Calculated properties

With vdW-DF-cx, we obtain for the (100) face of tetragonal Pb₄SnSe₅ (space group I4/mmm, #139) (film thickness 8.6 Å) a valence band maximum below the vacuum level of 4.49 eV.
With r2SCAN meta-GGA, we obtain for minrecordite (CaZnC₂O₆) a total (electronic + ionic) dielectric constant of 9.3.
With PBE+U, we obtain for rhombohedral Cs₂NaCoF₆ (space group R-3m, #166) a net magnetic moment μ of 0.40 μ_B/atom.
With GGA-PBE, we obtain for CsCl-type SiCo (space group Pm-3m) a unit-cell edge length a of 2.785 Å.
With GGA-PBEsol, we obtain for trigonal Ca₂SbCl (space group P3m1, #156) a unit-cell edge length a of 4.578 Å, a cell length c of 7.298 Å, a mass density of 2.976 g/cm3, a mean NN distance of 2.869 Å and a minimum distance between any two atoms of 2.717 Å.
With GGA-PBEsol, we obtain for a neutral N vacancy (site 4 of 6) in GaAlN2 (space group P3m1) (48-atom cell) a mean radial displacement of the defect's first coordination shell (positive outward) of -0.075 Å and a displacement d_max of the most displaced host atom of 0.077 Å.
Calculations on the (11-20) face of rhombohedral ordered K₀.₅Na₀.₅F (space group R-3m, #166) (film thickness 3.5 Å) with GGA-PBEsol yield a mean NN distance of 2.242 Å, a film thickness t from the outermost nuclear positions of 2.041 Å and a minimum distance between any two atoms of 2.165 Å.
With RPBE, we obtain for a neutral P antisite on the As site in monoclinic In₇P₅As₂ (space group Cm, #8) (28-atom cell, chemical potentials of the pure elements) (remark: doubtful: it includes the strain energy of another functional's geometry) an E_f of -0.14 eV.
Calculations on monoclinic NiZnAl₂ (space group P2₁/m, #11) with MACE-MPA-0 (machine-learned potential) (remark: without LO-TO splitting) yield a highest Γ-point phonon frequency of 317 1/cm.
With DFT-LDA, we obtain for a neutral native C interstitial in rock-salt TiC (supercell size: 32 atoms) a density of states N(E) averaged over approximately E_F ± 0.4 eV of 0.190 states/eV per atom.
With GGA-PBE, we obtain for rhombohedral LiAg₂In₂ (space group R-3m, #166) a volume per atom of 20.3 Å3/atom.
Calculations on a neutral Sb vacancy in K2SbNbO6 (space group Pmm2) (40-atom cell, from the pure elements) with DFT-LDA (remark: doubtful: it includes the strain energy of another functional's geometry) yield an E_f of 11.38 eV.
Calculations on the (110) surface of ScYN2 (space group P4/mmm) (9.4 Å film) with GGA-PBEsol yield a mean NN distance of 2.229 Å, a film thickness t from the outermost nuclear positions of 7.133 Å and a minimum distance between any two atoms of 2.114 Å.
In the lab, Cu (Fm-3m) shows a mean surface energy of 1.7 J/m² (solid-vapor). Calculations on the (10-11) face of hcp Cu (film thickness 9.8 Å) with GGA-PBEsol yield a surface energy σ of 2.07 J/m^2.
With r2SCAN meta-GGA, we obtain for an As atom occupying a Sb lattice site (7-fold site) in Ir3Ge7-type Mo₃Sb₇ (1/28 substitution) (remark: doubtful: it includes the strain energy of another functional's geometry) a substitution energy of -0.12 eV.
With r2SCAN meta-GGA, we obtain for a neutral Se antisite on the Ga site (next to 1 Ga and 3 Se) in hexagonal ordered GaSe₀.₅S₀.₅ (space group P6₃mc, #186) (-1.5% biaxial (0001) strain, 32-atom supercell, elemental reference states) (remark: doubtful: it includes the strain energy of another functional's geometry) an E_f of 2.95 eV.
Experimentally, MgZnO2 (alloy, P63mc) has a band gap of 4.5 eV (film). Calculations on the (11-20) surface of MgZnO2 (space group P3m1) (9.8 Å film) with HSE06 hybrid DFT yield a calculated minimum direct energy gap of 3.760 eV.
With optB88-vdW, we obtain for a neutral native Si interstitial in triclinic SnSi₅C₄Ge₂ (space group P1, #1) (24-atom cell, chemical potentials of the pure elements) (remark: doubtful: it includes the strain energy of another functional's geometry) an E_f of 3.79 eV.
Calculations on hexagonal BN (space group P-6m2, #187) with WC (remark: doubtful) yield a directionally averaged hole effective mass (harmonic mean) of 0.910 mₑ.
Calculations on a Mg atom occupying a Ga lattice site in trigonal Cu₂InGaO₄ (space group P-3m1, #164) (1/4 substitution) with GGA-PBE yield a unit-cell edge length a of 3.206 Å, a cell length c of 11.63 Å, an average of the 6 shortest interatomic distances from the doping site of 2.153 Å and a relative change in mean atomic volume of 0.636 %.
Calculations on the (010) surface of Mg2CdHg2S2Te3 (space group Cm) (6.5 Å film) with GGA-PBE yield an electron affinity (EA) of 3.74 eV.
With r2SCAN meta-GGA, we obtain for the (100) face of tetragonal ordered CdS₀.₆Se₀.₄ (space group I-4m2, #119) (film thickness 4.2 Å) an electron affinity (EA) of 3.72 eV.
With DFT-LDA, we obtain for L10 PdZn (space group P4/mmm) a density of states N(E) averaged over approximately E_F ± 0.2 eV of 0.225 states/eV per atom and a Fermi velocity averaged over the Fermi surface of 10.50 10⁵ m/s.
Calculations on rhombohedral Ba₂OS (space group R-3m, #166) with HSEsol yield a calculated band gap of 2.96 eV.